Computed values

tetragonal CsO4Rb2Rh [I-4m2, #119] | vdW-DF2 | volume: 22.2 Å³/atom
rhombohedral AsHgP [R3m, #160] | DFT-r2SCAN | volume: 26.1 Å³/atom
tetragonal AgLiSc2Se4 [I-4, #82] | r2SCAN+D3(BJ) | volume: 26.4 Å³/atom
rhombohedral La2Pd9Sr [R-3m, #166], at 8 GPa | DFT-r2SCAN | volume: 18.2 Å³/atom
tetragonal AsIn3Sb2 [I4/mmm, #139] | PET-OMat-S (machine-learned potential) | volume: 27.3 Å³/atom
Pt2RhAl3 [P4/mmm] | AM05 | volume: 14.0 Å³/atom
cubic PY [Pm-3m, #221] | MS2 | volume: 20.8 Å³/atom; vs observed: PY (Fm-3m): volume 22.57 Å³/atom (diffraction)
orthorhombic SeTi [Pnma, #62], -3.6% biaxial strain in the (001) plane | GAM | volume: 17.0 Å³/atom; vs observed: unstrained SeTi (Pnma): volume 17.56 Å³/atom (diffraction)
hexagonal Si2W [P6_222, #180], -1% uniaxial strain along [0001] | SCAN | volume: 13.1 Å³/atom; vs observed: unstrained Si2W (I4/mmm): volume 13.48 Å³/atom (diffraction)
C2H9N4O4P [Cc], at 1 GPa | rVV10 | volume: 8.6 Å³/atom; vs observed: C2H9N4O4P (Cc) at ambient pressure: volume 9.31 Å³/atom (293 K, diffraction)
tetragonal Ge7Si3 [I-4m2, #119], +2.4% uniaxial strain along [100] | DFT-PBEsol | volume: 22.2 Å³/atom
orthorhombic CuO3Ti [Pnma, #62] | PET-OMat-S (machine-learned potential) | volume: 10.2 Å³/atom
tetragonal Ba2BiN4V [P4mm, #99] | PET-MAD-S 1.6 (machine-learned potential) | volume: 17.8 Å³/atom
cubic AtBa2NaO6 [Fm-3m, #225], -2.4% uniaxial strain along [001] | DFT-HSE06 | volume: 15.1 Å³/atom
IrF2I2 [Cmmm] | r2SCAN+rVV10 | volume: 20.0 Å³/atom
monoclinic Co7Hf2 [C2/m, #12] | DFT-PBEsol | volume: 12.3 Å³/atom
orthorhombic AlCo2Nd2 [Immm, #71], at 5 GPa | CHGNet 0.3.0 (machine-learned potential) (remark: doubtful: it relaxed to a cell whose proportions differ from the given one's by over 8%) | volume: 18.8 Å³/atom
Cd2HgS3 [I4/mmm] | SevenNet-l3i5 (machine-learned potential) | volume: 21.2 Å³/atom
monoclinic Ba2Bi2O5 [P2_1/c, #14], at 4.5 GPa | DFT-r2SCAN | volume: 17.4 Å³/atom
monoclinic SSe3SnTi [Pm, #6] | rev-vdW-DF2 | volume: 23.7 Å³/atom
hexagonal Mo2Se8TaW [P-6m2, #187], +1.5% biaxial strain in the (0001) plane | rev-vdW-DF2 | volume: 21.4 Å³/atom
Rb2MgHgF6 [Fm-3m] | vdW-DF-cx | volume: 16.1 Å³/atom
rhombohedral PtS7Sn3Te [R3m, #160], +2% uniaxial strain along [0001] | DFT-PBEsol | volume: 24.1 Å³/atom
orthorhombic CN4Si2 [Aea2, #41], -3% biaxial strain in the (010) plane | DFT-HSE06 | volume: 12.6 Å³/atom